First-principles data

compound; space group; system; experiment; method; remark; result
CuHg2InS4; Cm; -; -; DFT-PBEsol; -; lowest zone-centre optic mode frequency (negative when imaginary) 26.46 1/cm
Cu₂CdSiS₄; Pmn2₁; -; volume = 19.24 Å³/atom (diffraction); DFT-r2SCAN; -; volume per atom 19 Å³/atom
zinc blende BAs; -; +0.8% uniaxial deformation along [110]; unstrained BAs (F-43m): volume = 13.63 Å³/atom (diffraction); DFT-r2SCAN; -; volume per atom 14 Å³/atom
ZrTiMo2Si2; P4mm; -; -; WC; -; DOS near E_F (about ±0.2 eV) 0.664 states/eV per atom
Pb4MgS5; R-3m; at 1 GPa; -; HISS; -; calculated bandgap energy 0.8 eV
W₂NiAl₃; R3̄m; -; -; r²SCAN+rVV10; -; DOS near E_F (about ±0.2 eV) 0.395 states/eV per atom
Ba₂PdLi; R3m; keeping the Ba₂NiLi lattice; -; DFT-r2SCAN; -; "mean nearest-neighbor separation 3.008 Å; average Pd-site bond length (3 nearest neighbors) 2.619 Å"
Sc3ZnN; Pm-3m; -; -; DFT-PBEsol; -; lowest zone-centre optic mode frequency (negative when imaginary) 137.8 1/cm
CuRhS₂; R3̄m; -; -; DFT-r2SCAN; -; heat of formation -0.5 eV atom⁻¹
Nb6PtAg; Pm-3; -; -; mBEEF; -; DOS near E_F (about ±0.2 eV) 1.111 states/eV per atom
BaSrCa₂Ge₂; Pmn2₁; keeping the BaSrCa₂Sn₂ lattice; -; DFT-PBEsol; without LO-TO splitting; highest optical phonon frequency at Γ 161 1/cm
Ir₃Ni₃Ge₂Si; P6̄2m; -; -; HISS+SOC; -; calculated bandgap energy 0.0 eV
Al₂TaC₃; P3̄m1; (101̄0) plane strained biaxially by -2%; -; WC; -; DOS near E_F (about ±0.2 eV) 0.299 states/eV per atom
ordered Sn₀.₂₅Si₀.₇₅; P4̄m2; -3% uniaxial deformation along [100]; -; LMBJ; -; calculated lowest direct bandgap 0.664 eV
Ba₂Te₂SeS; P1; +2.4% biaxial (001) strain at constant perpendicular cell length; -; DFT-PBEsol; without LO-TO splitting; highest optical phonon frequency at Γ 225 1/cm
Cd2Hg2ZnSTe4; Cm; -; -; DFT-PBEsol; -; volume per atom 31 Å³/atom
HfTa2NbC4; P4/mmm; -; -; DFT-r2SCAN; -; "volumetric mass density 12.35 g/cm³; mean nearest-neighbor separation 2.230 Å; cell length a 3.190 Å; c-axis lattice parameter 9.002 Å; average Hf-site bond length (6 nearest neighbors) 2.259 Å"
NiAgIn4; P4/mmm; -; -; BLYP; -; "elastic stiffness coefficient c33 62.35 GPa; elastic stiffness coefficient c44 15.45 GPa; Voigt-Reuss-Hill Poisson ratio ν_VRH 0.315; longitudinal sound speed in the polycrystalline material 3.026 km s⁻¹; aggregate shear-wave velocity V_S 1.573 km s⁻¹; Debye temperature (elastic) 179.0 K"
Hg₃Zn₃Se₄Te₂; Cm; under 1.5 GPa; -; DFT-PBEsol; -; volume per atom 27 Å³/atom
SrY2F8; C2/m; -1.5% uniaxial strain along [001], other dimensions held; -; HISS; -; calculated bandgap energy 10.6 eV
MgTiRhIn; F4̄3m; -; -; DFT-r2SCAN; -; volume per atom 17 Å³/atom
3R-CuAlO₂; -; -; volume = 10.04 Å³/atom (diffraction); AM05; -; volume per atom 10 Å³/atom
BaIrPdO₆; P312; (0001) plane strained biaxially by -0.8%; -; MACE-MPA-0 (machine-learned potential); -; lowest zone-centre optic mode frequency (negative when imaginary) 82.40 1/cm
Pb₆S₃Se₂Te; C2/m; -; -; DFT-PBEsol; -; bulk modulus K 54 GPa